DFT results

stannic bromide [P4̄3m]
functional: PET-OMat-S+D3(BJ) (machine-learned potential)
atomic volume: 37.0 Å3/atom
measured: SnBr4 (P21/c): volume = 38.96 Å³/atom (diffraction)

VTiHf₂N₄ [P2/m], -2.4% biaxial strain in the (001) plane
functional: PBE
maximum distance from Hf to its first-shell neighbors: 2.208 Å
lattice strain Δd/d0 of the (001) planes: 1.715 %

lead zirconate titanate 50/50 [Pmm2], +0.75% biaxial strain in the (010) plane
functional: SCAN
calculated energy band gap: 2.70 eV

Nb₂Ta₄N₃ [Cm]
functional: rSCAN
remark: doubtful: it includes the strain energy of another functional's geometry
enthalpy of formation: -1.08 eV per atom

Ga₃AlSr₄Si₄H₄ [P3m1]
functional: MACE-MPA-0 (machine-learned potential)
min. optical phonon freq. at Γ (imag. as negative): 89.47 cm^-1

hafnium mononitride [Fm3̄m], on the lattice of InN
functional: PW91
elastic stiffness coefficient c44: 96.69 GPa
Poisson's ratio (Hill): 0.228
longitudinal wave speed cL in a polycrystal: 5.006 km/s
transverse wave speed cT in a polycrystalline solid: 2.971 km/s
Debye temperature from elastic constants: 416.0 K
measured: unstrained HfN (B1, Fm-3m): Debye temperature = 421 K (calorimetric, computed per mole of metal atoms only, low-temperature specific heat); unstrained HfN (cubic, Fm-3m): Poisson's ratio = 0.25; unstrained HfN (rock salt, Fm-3m): C44 = 150 GPa

BZrN₂Cl [I4̄m2]
functional: GW (G0W0 from PBE)
calculated minimum direct band gap: 4.118 eV

Cs2SnBr3I3 [R3m]
functional: r2SCAN
calculated energy band gap: 0.95 eV
measured: Cs2SnBr3I3 (cubic, Fm-3m): band gap = 1.43 eV

YSrNa₃Se₄ [P4̄3m]
functional: PET-OMat-S (machine-learned potential)
bulk modulus: 30 GPa

ZrHfSe₄ [Pmmn]
functional: PBEsol
remark: doubtful: it includes the strain energy of another functional's geometry
enthalpy of formation: -1.06 eV per atom

hafnium orthosilicate [C2]
functional: PBEsol
atomic volume: 20.0 Å3/atom
measured: HfSiO4 (I41/amd): volume = 10.73 Å³/atom (diffraction)

TiZrBa₂O₆ [Amm2], -1% biaxial strain in the (100) plane
functional: PBE
lattice parameter a: 8.197 Å
cell length b: 5.858 Å
lattice parameter c: 5.905 Å
density: 5.970 g/cm3
mean nearest-neighbour (NN) spacing: 2.133 Å
shortest bond length from Ba to its first coordination sphere: 2.826 Å

tungsten mononitride [P6̄2m]
functional: revPBE
average DOS within approximately ±0.2 eV of the Fermi level: 0.809 states/eV per atom

Sn₂NiCo [Pmm2], -1.2% uniaxial strain along [100]
functional: LDA
average DOS within approximately ±0.2 eV of the Fermi level: 0.612 states/eV per atom
average Fermi velocity: 2.993 10⁵ m/s
spin polarization near the Fermi level: -41.27 %
highest spin magnetic moment among all atomic sites: 0.356 Bohr magnetons

Cu₂Ir [I4/mmm]
functional: PET-OMat-S (machine-learned potential)
remark: without LO-TO splitting
highest phonon wavenumber at q = 0 (without LO–TO splitting): 237 cm^-1

alpha-beryllium sulphate, -1% uniaxial strain along [110]
functional: PBEsol
remark: without LO-TO splitting
highest phonon wavenumber at q = 0 (without LO–TO splitting): 1094 cm^-1

WLi₂O₃ [C2/c]
functional: PBE
atomic volume: 8.8 Å3/atom

diyttrium trichloride [C2/m]
functional: PBE
cell length b: 3.845 Å
density: 3.488 g/cm3
mean nearest-neighbour (NN) spacing: 2.736 Å
conventional-cell β: 119.7 °
shortest bond length from Cl to its first coordination sphere: 2.709 Å
maximum distance from Cl to its first-shell neighbors: 2.825 Å
measured: a = 15.144, b = 3.825, c = 10.077 Å (powder, Guinier X-ray diffraction, on the paper's own axes)

fluorite-type cobalt disilicide
functional: PBEsol
average DOS within approximately ±0.2 eV of the Fermi level: 0.343 states/eV per atom
average Fermi velocity: 7.453 10⁵ m/s

Cu₇Co₂Fe₃ [P4̄m2], on the lattice of Fe3Co2Ni7
functional: PBEsol
mean nearest-neighbour (NN) spacing: 2.432 Å
average distance from the Cu site to its 12 nearest neighbors: 2.468 Å

LuAgO₂ [R3̄m]
functional: PBEsol
mh* (harmonic average over directions): 1.142 m_e

SnZnMgO₄ [Imma], +1% biaxial strain in the (001) plane
functional: rigid-ion Morse (force field)
strain-induced change in total energy: 1.351 meV atom⁻¹
avg. in-plane stress (+ = tension): 1.875 GPa

Ba2BiSbO6 [P4/mmm], +1.2% shear strain between [001] and [110]
functional: PET-OMAD-S (machine-learned potential)
strain-induced change in total energy: 0.324 meV atom⁻¹
shearing stress (τ): 0.549 GPa

LaAg2 [P6/mmm]
functional: PBEsol
min. optical phonon freq. at Γ (imag. as negative): 75.41 cm^-1